Computed values

* InGa2BSb3P (space group Cm), +2% biaxial strain in the (010) plane, other dimensions held: r²SCAN+D3(BJ)-ATM theoretical band gap 0.00 eV
* EuAl2GaSi (space group I4mm): LDA (VWN) theoretical band gap 0.00 eV
* La2O3 (space group R-3c): DFT-r2SCAN theoretical band gap 4.24 eV; vs measured: La2O3 (P-3m1): band gap 6.0 eV (indirect, approximate)
* Zr2Si (space group I4/mcm), on the lattice of Zr2Ge: DFT-HSE06 theoretical band gap 0.00 eV; vs measured: unstrained Zr2Si (tetragonal, I4/mcm): band gap 0 eV (metallic, no gap)
* ScRhTe (space group F-43m): OFR2 theoretical band gap 0.67 eV
* Mg3In2O6 (space group R3m): evGW0@r²SCAN theoretical band gap 3.15 eV
* Ba2SrCa (space group F-43m): HISS+SOC theoretical band gap 0.00 eV
* Hg3Al3S3IBr2 (space group P31m): DFT-HSE06 theoretical band gap 1.33 eV
* RbAgH2Br4 (space group I222): DFT-PBEsol theoretical band gap 2.88 eV
* ordered In0.5Al0.5S (space group I4/mcm): AM05 theoretical band gap 0.00 eV
* scheelite-type calcium selenate: DFT (LDA) theoretical band gap 3.68 eV
* ZnCd5S4Se2 (space group Cm): HISS theoretical band gap 2.37 eV
* Y2Sc2AlN5 (space group R3m), uniaxially strained by +1% along [1-100]: DFT-PBEsol (remark: doubtful: the gap is so narrow that the bands may be crossed or inverted) theoretical band gap 0.06 eV
* Hf2ZrTe3S2Se (space group Cm): HSE06+D3(BJ) theoretical band gap 0.00 eV
* α-PbO2-type GeO2 (space group Pbcn): DFT-HSE06 theoretical band gap 3.98 eV; vs measured: GeO2 (amorphous): optical gap 5.63 eV
* tin(II) oxide (space group Pca2_1): TPSS theoretical band gap 1.62 eV; vs measured: SnO (P4/nmm): band gap 0.7 eV (indirect, optical absorption)
* sinoite (disilicon dinitride oxide): mBJ theoretical band gap 6.90 eV
* ordered ZrS0.5Te0.25Se1.25 (space group P1): GW (G0W0 from HSE06) theoretical band gap 0.88 eV
* Au3AlRh2S6 (space group C2/m): GW (G0W0 from HSE06) theoretical band gap 2.32 eV
* Mg3Ir2RuIn3 (space group P-62m): DFT (LDA) theoretical band gap 0.00 eV
* Cu2CrO2 (space group P-3m1): r²SCAN+rVV10 (remark: not the ground state) theoretical band gap 0.00 eV
* barium disulfide (space group I4/mcm), under biaxial strain of +1.5% in the (001) plane, other dimensions fixed: SCAN theoretical band gap 1.79 eV; vs measured: BaS2 (C2/c): band gap 2.7 eV (film, 295 K, optical transmission)
* InGa3Sb4 (space group P-4m2): DFT (LDA) theoretical band gap 0.00 eV; vs measured: Ga0.75In0.25Sb (alloy, F-43m): band gap 0.5 eV (polycrystal, 300 K, electrical and optical)
* delafossite PdCoO2, (10-10)-plane biaxial strain: -0.8%: HSEsol+SOC theoretical band gap 0.00 eV; vs measured: unstrained PdCoO2 (delafossite, R-3m): band gap 0 eV (metallic, no gap)